Calculated properties

| Crystal | Space group | System | measured | Theory | Average volume per atom [Å³ per atom] |
|---|---|---|---|---|---|
| MgCo₃Ni₃Sn₆ | Cmm2 | under biaxial strain of -1.6% in the (001) plane | - | PET-OMat-S (machine-learned potential) | 16.1 |
| GaAl₂ | I4/mmm | - | - | PBE+rVV10L | 16.9 |
| GeSi₇ | Cmm2 | at 3 gigapascals | - | GFN1-xTB (tight binding) | 22.6 |
| PbSbS₂Br | C2/m | ε_[100] = +2%, uniaxial | - | WC | 28.3 |
| VMn₃O₈ | Pmmm | under biaxial strain of +0.5% in the (010) plane | - | DFT (PBE) | 9.6 |
| Hg₂TeS | R3̄m | - | - | DFT (PBE) | 25.3 |
| InGa₃As₂Sb₂ | Pm | under biaxial strain of -2% in the (001) plane | - | DFT (PBEsol) | 26.2 |
| rock-salt NbC | Fm-3m | - | volume 11.16 Å³/atom (diffraction) | optB86b-vdW | 11.2 |
| Hf6C5 | C2/m | +2.4% biaxial strain in the (001) plane | - | DFT-LDA | 13.5 |
| In₄Ga₂As₃Sb₃ | Amm2 | at 4.5 gigapascals | - | PET-MAD-S 1.6 (machine-learned potential) | 23.0 |
| Co₃Ni₄Cu | P3m1 | under biaxial strain of -2% in the (101̄0) plane | - | EAM (force field) | 10.9 |
| WMoZn₁₂ | R3̄m | under biaxial strain of -1.5% in the (0001) plane | - | DFT (PBE) | 15.9 |